Simulation summary

SCAN predicts that Na2Te (space group Fm-3m) (-1.6% uniaxial strain along [110]) has a calculated bandgap of 2.6 eV.
DFT (LDA) gives antifluorite Li$_{2}$O a calculated bandgap of 5.0 eV. In experiments on it, the optical gap is 6.6 eV (optical absorption).
DFT (PBEsol) gives TaVSi (space group P3m1) a calculated bandgap of 0.0 eV.
hybrid DFT (HSE06) gives cubic perovskite CsCaF3 (space group Pm-3m) a calculated bandgap of 9.1 eV.
DFT (r2SCAN) gives CoAl (space group P2$_{1}$3) (remark: doubtful: so small a gap may close between the k-points) a calculated bandgap of 0.1 eV. In experiments on CoAl (Pm-3m), the band gap is 0 eV (metallic, no gap).
DFT (PBE) predicts that B$_{3}$N$_{2}$As (space group I$\bar{4}$m2) (+1.6% biaxial strain in the (001) plane) has a calculated bandgap of 1.0 eV.
PW91+SOC predicts that SrRh2 (space group Fd-3m) has a calculated bandgap of 0.0 eV. As measured, it has a band gap of 0 eV (C15, a metal, no gap).
HSE06@PBE gives InGaN$_{2}$ (space group I$\bar{4}$2d) a calculated bandgap of 1.5 eV. As measured, In0.5Ga0.5N (alloy, wurtzite, P63mc) has a band gap of 1.75 eV (film, 295 K, optical absorption).
PBE+D3(BJ) predicts that cuprite Cu$_{2}$O (+0.5% uniaxial strain along [001]) has a calculated bandgap of 0.4 eV. In experiments on unstrained Cu2O (Pn-3m), the band gap is 2.1 eV (direct).
DFT (PBEsol) gives antifluorite Li2Se (space group Fm-3m) a calculated bandgap of 2.8 eV.
WC gives Tl$_{2}$CdCl$_{4}$ (space group I4/mmm) a calculated bandgap of 2.7 eV.
B3PW91 predicts that zinc-blende GaSb (space group F-43m) (at 4 GPa) has a calculated bandgap of 1.5 eV. In the lab, GaSb (zincblende, F-43m) at ambient pressure shows a band gap of 0.81 eV (4 K).